compound, space group, method, incompressibility [GPa], measured
Sc8Ti13C19, P-3, r2SCAN meta-GGA, 164, -
Rb₃Mo₂O₈, C2/c, r2SCAN+U, 20, -
SrV₂F₁₂, P2₁, r2SCAN+U+rVV10, 18, -
AgCu₃I₄, I4̄2m, r2SCAN meta-GGA, 39, -
YIr₂Si₂, I4/mmm, r2SCAN meta-GGA, 188, -
NaSr₅GeSe₅, Pm, r2SCAN meta-GGA, 38, -
Zr₃Al₂Si, Cmcm, r2SCAN meta-GGA, 122, -
Tl₄CaTe₃, I4/mcm, r2SCAN+rVV10, 33, -
Pt₂SnGe, P6̄m2, r2SCAN meta-GGA, 152, -
Sr₂ScV₂O₉, P2₁/m, r2SCAN+U, 68, -
ZnBeGe₂N₄, I4̄, r2SCAN meta-GGA, 197, -
Cu2HgGeTeSe3, Cm, r2SCAN+rVV10, 63, -
Cu₂Ti₃O₇, P1̄, r2SCAN+U, 106, -
Cu₃AsTe₄, I4̄2m, r2SCAN meta-GGA, 57, -
Ba₈Bi₄Rh₃IrO₂₀, P1, r2SCAN+rVV10, 89, -
Zr₃C₂Sb₂, R3̄m, r2SCAN meta-GGA, 54, -
Ti2W2AlC3, P63/mmc, r2SCAN meta-GGA, 254, -
Cu2ReBr6, Pnn2, r2SCAN+rVV10, 25, -
Dy3Sc2Ga3O12, I41/acd, r2SCAN meta-GGA, 164, -
Cu₂Si₂O₅, C2, r2SCAN+U+rVV10, 19, -
Y₂HfS₅, Pbam, r2SCAN meta-GGA, 81, -
Zn₁₁Mn₆Fe₆O₃₂, R32, r2SCAN+U, 176, -
LiHCO₃, P2₁/c, r2SCAN+rVV10, 53, -
FeSb₂, I4/mcm, r2SCAN meta-GGA, 79, "FeSb2 (orthorhombic marcasite-type, Pnnm): bulk modulus = 84 GPa (high-pressure compression experiment)"
Y₂Si₂O₇, C2, r2SCAN+rVV10, 116, "Y2Si2O7 (γ, P21/c): bulk modulus = 112 GPa (ceramic)"
Hf2TaGe2, P4/mbm, r2SCAN meta-GGA, 165, -
BaTe, P-3m1, r2SCAN+rVV10, 32, BaTe (Fm-3m): bulk modulus = 35.8 GPa
BaTh₁₀MgP₁₂, P6₃/mmc, r2SCAN meta-GGA, 98, -
Na₂PdPtCuAg, P2₁/m, r2SCAN meta-GGA, 83, -
Cs₂NaTaTe₄, P1̄, r2SCAN+rVV10, 11, -
Dy₁₅AsO₂₄, R3, r2SCAN meta-GGA, 138, -
TaIrSi, F4̄3m, r2SCAN meta-GGA, 229, -